bcc In / DFT (PBE) / volume: 27.8 Å³ per atom [observed: In (I4/mmm): volume = 26.14 Å³/atom (diffraction)]
trigonal ordered Cd0.5Hg0.5S0.5Te0.5 (P3m1), uniaxially strained by -0.5% along [0001] / SevenNet-0+D3(BJ) (machine-learned potential) / volume: 30.2 Å³ per atom
tetragonal KGe2Br5 (I4/mcm) / DFT (r2SCAN) / volume: 30.9 Å³ per atom
monoclinic Li4HgGeO4 (C2/m), under 12 GPa pressure / DFT (PBE) / volume: 9.8 Å³ per atom
orthorhombic ordered Ge0.25Si0.75O2 (Immm), (001) plane strained biaxially by +1.5% / PET-MAD-S 1.6 (machine-learned potential) / volume: 8.4 Å³ per atom
orthorhombic ordered Ge0.5Si0.5O2 (Cmmm), uniaxially strained by +0.8% along [100] / rigid-ion Morse (force field) / volume: 8.9 Å³ per atom
trigonal ordered In0.25Ga0.75Se0.5S0.5 (P3m1), uniaxially strained by +2% along [11-20] / PBE+D3(BJ) / volume: 24.5 Å³ per atom
orthorhombic ordered Mg0.4Zn0.6O (Imm2) / DFT (PBEsol) / volume: 11.9 Å³ per atom
hexagonal Zr2P (P-62m) / SevenNet-0 (machine-learned potential) / volume: 18.9 Å³ per atom
B20 CoGe (P213), at 8 GPa / PET-MAD-S 1.6 (machine-learned potential) / volume: 11.4 Å³ per atom
tetragonal ordered Hf0.25Zr0.75O2 (I4/mmm) / DFT (PBE) / volume: 11.1 Å³ per atom
monoclinic ZrTa7C8 (P2/m), under 5 GPa pressure / DFT (PBEsol) / volume: 11.0 Å³ per atom
tetragonal HfCrN2 (P4/mmm) / PET-OMat-S (machine-learned potential) / volume: 10.6 Å³ per atom
tetragonal PbSiGe2 (P-4m2), P-4m2 ordered phase / PET-OMAD-S (machine-learned potential) / volume: 25.9 Å³ per atom
hexagonal ZnIn2S4 (P63mc), uniaxially strained by -3% along [1-100] / PBE+D3(BJ) / volume: 22.4 Å³ per atom [observed: unstrained ZnIn2S4 (P63mc): volume = 22.63 Å³/atom (diffraction)]
PbBi2Te4 (I-4m2) / DFT (PBEsol) / volume: 36.5 Å³ per atom
hexagonal MnB2 (P6/mmm), under 15 GPa pressure / PET-OMat-S (machine-learned potential) / volume: 7.0 Å³ per atom [observed: MnB2 (P6/mmm) at ambient pressure: volume = 7.93 Å³/atom (diffraction)]
spinel Hf3N4 / DFT (PBEsol) / volume: 12.9 Å³ per atom [observed: Hf3N4 (I-43d): volume = 10.75 Å³/atom (diffraction)]
rhombohedral Hf2CN (R-3m), uniaxially strained by -0.5% along [100] / CHGNet 0.3.0 (machine-learned potential) / volume: 12.1 Å³ per atom
triclinic ordered Ga4Sn0.5Ge0.5O8 (P-1) / DFT (r2SCAN) / volume: 11.3 Å³ per atom
monoclinic ordered Ga0.5Al0.5N (Cm) / DFT (PBE) / volume: 11.2 Å³ per atom
BaSrScNbO6 (P4/nmm), -2.4% uniaxial strain along [110] / PET-OMAD-S (machine-learned potential) / volume: 13.3 Å³ per atom
monoclinic ordered Sn0.625Ge0.375 (Cm), uniaxially strained by +3% along [010] / DFT (r2SCAN) / volume: 30.9 Å³ per atom
trigonal PdPtTe2 (P-3m1), uniaxially strained by -1.2% along [1-100] / PET-OMAD-S (machine-learned potential) / volume: 21.3 Å³ per atom